First-principles data

Within r2SCAN+rVV10, Cs2PbGeI6 (Fm-3m) (+3% biaxial strain in the (001) plane) is found to have a CBM effective mass of 0.16 m₀.
Within GGA-PBE, BaCaTi2O6 (P4/mmm) is found to have a CBM effective mass of 0.59 m₀.
Within r²SCAN, orthorhombic Sn₂SiGeO₈ (Pmmm) (uniaxial strain ε = -0.5% along [100]) is found to have a CBM effective mass of 0.26 m₀.
orthorhombic W₂MoO₉ (Cmmm) was studied in r²SCAN (remark: doubtful), where its CBM effective mass equals 0.25 m₀.
monoclinic ordered Si₂.₅Ge₀.₅N₄ (Pm) (-1.6% isotropic strain within the (100) plane) was studied in AM05, where its CBM effective mass equals 0.76 m₀.
rhombohedral ZnSnO₃ (R32) (at 2.5 GPa) was studied in r²SCAN, where its CBM effective mass equals 0.23 m₀.
Within LDA, cubic Cs₂NaYCl₆ (Fm3̄m) is found to have a CBM effective mass of 1.49 m₀.
α-Ga2O3 (R-3c) (+1% uniaxial strain along [0001]) was studied in r²SCAN, where its CBM effective mass equals 0.25 m₀. When Ga2O3 (alpha (corundum, rhombohedral), R-3c) is measured, the electron mass is 0.297 m_e (film, in the basal plane, infrared ellipsometry).
Within LDA, rhombohedral Sn₃ZnO₄ (R3m) (at 1 GPa) is found to have a CBM effective mass of 0.65 m₀.
Within GGA-PBEsol, tetragonal Ge₂AlTaO₆ (P4/mmm) is found to have a CBM effective mass of 0.24 m₀.
monoclinic BaTi₂O₅ (C2/m) (+3% isotropic strain within the (001) plane) was studied in r²SCAN, where its CBM effective mass equals 1.03 m₀.
LiGaSiO4 (C2/m) was studied in GGA-PBEsol, where its CBM effective mass equals 0.41 m₀.
Within GGA-PBEsol, YInGa2O6 (P-3m1) (-1.5% biaxial strain in the (0001) plane) is found to have a CBM effective mass of 0.29 m₀.
cubic ordered Sn₀.₃₇₅Si₀.₆₂₅ (P4̄3m) was studied in GGA-PBE, where its CBM effective mass equals 0.17 m₀.
Within GGA-PBEsol, rhombohedral MgGeTi₂O₆ (R3) (-3% isotropic strain within the (112̄0) plane) (remark: doubtful) is found to have a CBM effective mass of 1.97 m₀.
zinc blende Si₀.₅Ge₀.₅ (F4̄3m) was studied in MS2, where its CBM effective mass equals 0.27 m₀.